Simulation summary

formula & space group & case & theory & mean atomic volume [Å^3/atom] & lab value \\
\hline
Cs2Al2P2S & C2/m & +2% biaxial strain in the (001) plane & HSE12s+SOC & 28.7 & - \\
ScAl3N4 & Pm & - & r²SCAN & 11.3 & - \\
8H-SiC & P63mc & +1% biaxial strain in the (0001) plane & Tersoff (force field) & 10.3 & unstrained SiC (8-layer polytype, P63mc): volume = 10.34 Å³/atom (diffraction) \\
GeSi2C3 & Cm & -1% biaxial strain in the (001) plane & r²SCAN & 11.1 & - \\
Y3Pt2Zn & P4/mmm & - & HSE & 21.6 & - \\
Rb2LiIrI6 & P-3m1 & at 1 GPa & HSE & 36.6 & - \\
Hf2GeS4Se2 & Cm & - & r²SCAN+rVV10 & 23.3 & - \\
Mg2ZrS4 & C2/m & - & r²SCAN & 23.0 & - \\